Computed values

| formula | space group | case | theory | remark | result | observed |
|---|---|---|---|---|---|---|
| NbPt3 | P21/m | -2.4% biaxial strain parallel to (010) | r2SCAN | - | longest distance from Pt to its first shell of neighbours 2.875 Å; strain normal to the (010) plane 2.322 % | - |
| UCu2Sn2 | P4/nmm | - | HSE12s | - | computed band gap 0.0 eV | - |
| SiGe7 | P-4m2 | - | GFN1-xTB (tight binding) | - | elastic constant C44 41.55 GPa; Poisson's ratio (Hill average) 0.285; Vickers hardness (empirical estimate) 5.276 GPa; longitudinal speed of sound in a polycrystal 5.009 km/s; transverse speed of sound in a polycrystal 2.747 km/s; elastic Debye temperature 315.9 K | - |
| CdZn7Te8 | P3m1 | - | MACE-MPA-0 (machine-learned potential) | - | volume 31 Å³/atom | - |
| MgCu2SiTe3S | Pc | - | r2SCAN | - | mean electron effective mass 0.43 m_e | - |
| Ti6Y2N | P-3m1 | pressure: 3 GPa | PBEsol | - | density of states within about 0.2 eV of the Fermi level 1.104 states/eV per atom | - |
| Ta2NbSe4 | Pm | - | optPBE-vdW | - | density of states within about 0.4 eV of the Fermi level 0.428 states/eV per atom | - |
| 4H-ZnS | P63mc | under +5.4% shear between [0001] and [1-100] | optB88-vdW | - | hole mass (harmonic mean over directions) 0.421 m_e; energy relative to the unstrained cell 4.699 meV/atom; shear stress 1.427 GPa | unstrained ZnS (phase not stated): hole mass 0.59 m_e |
| Ba5Sb2OSe | P4/mmm | - | SevenNet-0 (machine-learned potential) | - | elastic constant C44 14.30 GPa; Poisson's ratio (Hill average) 0.287; longitudinal speed of sound in a polycrystal 3.118 km/s; transverse speed of sound in a polycrystal 1.703 km/s; elastic Debye temperature 167.4 K | - |
| WNb3C2N2 | P3m1 | - | r2SCAN+rVV10 | - | volume 11 Å³/atom | - |
| beta-Li3TaO4 | - | -3% [100] uniaxial strain | r2SCAN | - | computed smallest direct gap 5.132 eV | unstrained Li3TaO4 (C2/c): smallest direct gap 4.85 eV (diffuse reflectance) |
| Hf4CrC2N3 | I4mm | - | HISS | not the ground state | largest spin moment on one atom 2.572 μB | - |
| NO2 | P-1 | at 4.5 GPa | AK13 | doubtful | hole mass (harmonic mean over directions) 1.863 m_e | - |
| Cd2SeTe | P4/nmm | - | SCAN | - | computed band gap 0.0 eV | - |
| Sb4TeSe3Br4 | P3m1 | - | LDA+SOC | doubtful: it includes the strain energy of another functional's geometry | formation energy -0.5 eV/atom | - |
| Ni2Cu3Pt3Al2 | Pm | - | r2SCAN | - | net magnetic moment 0.2 μB/atom | - |
| BiSO | I4/mmm | - | rSCAN | - | mean electron effective mass 0.34 m_e | - |
| RhCo6Pd | P-6m2 | - | PBEsol | - | formation energy 0.0 eV/atom | - |
| AlB2-type CrB2 | P6/mmm | - | PBEsol | - | lattice constant a 2.956 Å; density 5.511 g/cm³; mean distance to the nearest neighbour 1.888 Å | a = 2.969, c = 3.066 Å (θ, AlB2 type), density 5.22 g/cm³ (pycnometry) |
| MgCdZn4Se6 | P3m1 | - | HSE06 | - | mean electron effective mass 0.14 m_e | - |
| Ag3Be2F7 | I4/mmm | pressure: 16 GPa | HSE06 | - | computed band gap 2.3 eV | - |
| Au2AlGaSSe3 | P1 | - | PBEsol | - | lowest optical phonon at the zone centre (negative if imaginary) 42.09 cm⁻¹; mean electronic relative permittivity 8.969; long-wavelength refractive index (mean over directions) 2.995 | - |
| MgPb2SnTe3S | Pm | - | PET-MAD-S 1.6 (machine-learned potential) | - | bulk modulus 32 GPa | - |
| CsMnFeCl6 | P312 | - | SOGGA | not the ground state; doubtful: the smearing may have much effect on the result | net magnetic moment 1.1 μB/atom | - |